Computed values

formula  space group  system  functional  result  experiment
Sn5SSe4  R-3m  (11-20) surface, 8.4 Å film  DFT-PBE  ionization energy 4.5 eV  -
sodium tetrathiotantalate  P-43m, No. 215  neutral vacant Ta site (VTa), 32-atom cell  DFT-r2SCAN  average outward breathing displacement of the defect's nearest neighbours -0.471 Å; maximum displacement of a host atom from its unrelaxed position 0.471 Å  -
Sn2SiGeO8  Immm, No. 71  -  DFT-PBE  ρ_calc 6.030 g/cm^3; average nearest-neighbour interatomic distance 1.898 Å; cell parameter a 6.504 Å; cell parameter along the b axis 6.531 Å; cell parameter along the c axis 12.09 Å; mean Ge–neighbor distance (6 nearest neighbors) 1.960 Å  -
orthorhombic perovskite strontium tin oxide  Pnma, No. 62  -  PET-OMAD-S+D3(BJ) (machine-learned potential)  volume per atom 13 Å³ per atom  volume 13.07 Å³/atom (diffraction)
ZnHg2Te3  Imm2, No. 44  -  DFT-PBE  incompressibility 37 GPa  -
Al3NiPt  Cm, No. 8  Si substituting for Al (SiAl) (next to 6 Al, 2 Ni and 3 Pt), under -0.5% of biaxial strain in the (11-20) plane, 1 in 18  DFT-PBEsol  density of states within about 0.4 eV of the Fermi energy 0.230 states/eV per atom  -
Al3B2P5  Imm2, No. 44  -  HSE06@PBE  calculated minimum direct energy gap 1.312 eV  -
NiPdGe2  P2_1/m, No. 11  (010) slab, 7.0 Å film  DFT-PBEsol  average nearest-neighbour interatomic distance 2.354 Å; slab thickness between the outermost nuclei 5.271 Å; shortest interatomic distance 2.286 Å  -
PtNiGeSi  Pmc21  (010) surface, 17.7 Å film  DFT-PBE  work function Φ 4.7 eV  -
Zn4Mg3O7  R3m, No. 160  -  DFT-PBE  cell parameter a 3.268 Å; cell parameter along the c axis 55.93 Å  -
GaIn3N2As2  Fmm2, No. 42  -  DFT-PBEsol  formation energy per atom 0.0 eV per atom  -
Sn4Pd3NiZr4  P-43m, No. 215  -  DFT-r2SCAN  polycrystalline longitudinal elastic wave velocity v_l 5.182 km/s; transverse elastic wave velocity in the polycrystal 2.852 km/s; Debye temperature from elastic constants 343.9 K  -
W2Ta2CN  P2/m, No. 10  neutral vacant W site (VW), 24-atom cell  DFT-PBEsol  average outward breathing displacement of the defect's nearest neighbours 0.014 Å; maximum displacement of a host atom from its unrelaxed position 0.060 Å  -
Pb2SSe  P4/mmm, No. 123  (110) slab, 6.0 Å film  DFT (LDA)  ionization energy 4.5 eV  -
Al3InCu2  Fmm2, No. 42  (110) slab, 8.8 Å film  DFT-PBE  work function Φ 4.1 eV  -
CuPt-ordered In2AsSb  -  (11-20) slab, 4.4 Å film  DFT (LDA)  ionization energy 5.1 eV  -
rhombohedral tungsten(IV) sulfide  -  -  r²SCAN+D3(BJ)  m_h* (harmonic average over directions) 0.639 m_e  WS2 (single-layer 2H, P63/mmc): hole mass 0.45 m_e (monolayer, doped, 85 K, ARPES)
Zr3RuW2Si3  -  (010) film, about 12 Å thick ({10-10} on the underlying hexagonal axes), with C for the outermost Si  revPBE  work function Φ 2.7 eV  -
SnSi3  R3m, No. 160  (11-20) slab, 4.1 Å film, hydrogen-capped  HSE06@PBE  calculated minimum direct energy gap 2.693 eV  -
MgGeO3  C2/m  -  rigid-ion Morse (force field)  volume per atom 11 Å³ per atom  MgGeO3 (C2/c): volume 10.88 Å³/atom (293 K, diffraction)
AlTi3C  Pm-3m, No. 221  neutral C on the Al site (CAl), 35-atom cell  DFT-r2SCAN  density of states within about 0.4 eV of the Fermi energy 0.599 states/eV per atom  -
diantimony tritelluride  Pnma, No. 62  -  PBE+D3  m_h* (harmonic average over directions) 0.948 m_e  Sb2Te3 (R-3m): hole mass 0.34 m_e (lower valence band, pocket principal axis m2)
WTaC2  Pmm2, No. 25  -  r²SCAN+rVV10  density of states within about 0.4 eV of the Fermi energy 0.538 states/eV per atom  -
CuAu I  -  (110) slab, 16.0 Å film  MACE-MPA-0 (machine-learned potential)  E_surf 1.0 J/m2  -